Simulation summary

TaNbO₅ (P2/m) (+1% biaxial strain in the (100) plane) was studied in SevenNet-0 (machine-learned potential), where its strain energy E_s equals 2.202 meV atom⁻¹ and its average in-plane normal stress (+ tensile, − compressive) equals 2.632 GPa.

cobalt metal (I4/mmm) was studied in LDA, where its DOS near E_F (about ±0.2 eV) equals 1.514 states/eV per atom, its mean carrier speed at the Fermi energy equals 3.040 10⁵ m/s, its spin polarization near E_F equals -79.29 % and its maximum local spin moment equals 1.736 μB. Measurements on Co (P63/mmc) find an ordered moment of 1.72 μB (for Co, 0 K, neutron diffraction).

Within LDA, boron monophosphide (P6₃/mmc) is found to have a bulk elastic modulus of 76 GPa. Measurements on BP (zinc blende, F-43m) find a bulk modulus of 173 GPa (elastic measurements).

Within PET-MAD-S 1.6 (machine-learned potential), ordered Sn₀.₂₅Si₀.₇₅O₂ (Pmm2) is found to have a V/N of 9 Å^3/atom.

Within PBEsol0, B20 CoSi (P213) (remark: doubtful: the run may have ended in a false, metastable or unconverged electronic or spin state) is found to have a computed lowest direct band-gap energy E_dir of 0.803 eV.

Within GW (G₀W₀@PBE), ScSbSeTe₂ (P2₁/m) (-4.5% biaxial strain in the (001) plane) is found to have a computed band gap E_g of 1.3 eV.

Within LDA, SiSn (P63/mmc) (remark: doubtful) is found to have a DOS near E_F (about ±0.2 eV) of 0.529 states/eV per atom.

Within vdW-DF, AgSbS2 (R3m) is found to have a m_h* (harmonic average over directions) of 0.321 m_0.

NaLaHfSnO₆ (I4̄) was studied in r2SCAN, where its unit-cell edge length a equals 5.643 Å, its c-axis lattice parameter equals 8.183 Å, its crystal density equals 7.074 g/cm³, its average distance from each atom to its closest neighbor equals 2.147 Å, its shortest La–X distance (X in the first shell) equals 2.466 Å and its maximum distance from La to its first-shell neighbors equals 2.466 Å.

GeF2 (P212121) (-4.5% biaxial strain in the (100) plane) was studied in GLLB-SC, where its computed band gap E_g equals 6.2 eV.

Within LDA, V2InO4 (Fd-3m) (remark: not the ground state) is found to have a DOS near E_F (about ±0.4 eV) of 0.864 states/eV per atom and a spin polarization near E_F of 60.54 %.

Within rev-vdW-DF2, a sheet of SbNbC₂ is found to have a computed band gap E_g of 0.8 eV.